With r2SCAN+rVV10, we obtain for orthorhombic Mg₂HgTe₃ [Pnnm] a crystallographic density Dx of 5.11 g/cc, a formation energy ΔEcp relative to the most competing phases of 32 meV per atom and a cohesive energy Ec of 2.69 eV per atom.
With r2SCAN, we obtain for the (001) facet of tetragonal BaTiN₂ [P4/nmm] (remark: on (001), with the saddle 0.32 eV below the gas) a r2SCAN E_act for surface dissociation of NH₃ (gas-phase initial state) of 0.00 eV.
Calculations on orthorhombic GdIn₁₂Al₃F₂₄ [Fmmm] with r2SCAN (remark: the magnetic order is undecided) yield a largest atom-resolved magnetic moment of 6.83 μB and a magnetization of 0.11 T.
With HSE06, we obtain for wurtzite ZnTe a computed direct band gap of 2.35 eV. Experimentally, ZnTe (P63mc) has a band gap of 2.3 eV (nanostructure, micro-photoluminescence of single nanowires at room temperature).
With r2SCAN, we obtain for the (111) facet of cubic In₃O₄ [Fd3̄m] a r2SCAN molecular adsorption energy of H₂ of -0.12 eV.
Calculations on tetragonal SmCu₂Si₂ [I4/mmm] with r2SCAN yield a formation energy of -0.65 eV per atom.
With r2SCAN, we obtain for tetragonal NaYC [I4/mmm] a magnetic moment per atom of 0.00 μB/atom.
Calculations on trigonal CdAs₂O₆ [P3̄1m] with r2SCAN+rVV10 yield a mean atomic volume of 11.0 A^3/atom. Measurements on it find a volume of 10.91 Å³/atom (293 K, diffraction).
Calculations on Y2NiZn [Amm2] with MS2 yield a mean atomic volume of 21.4 A^3/atom.
With HSE06, we obtain for monoclinic BeSi₄O₉ [C2] a magnetic moment per atom of 0.00 μB/atom.
With r2SCAN+rVV10, we obtain for the (201̄) facet of monoclinic Sc₅Se₅S₃ [P2₁] a work function Φ of 5.90 eV.
Calculations on triclinic SrCa₂Pb₄S₇ [P1] with r2SCAN+rVV10 yield a formation energy of -1.44 eV per atom.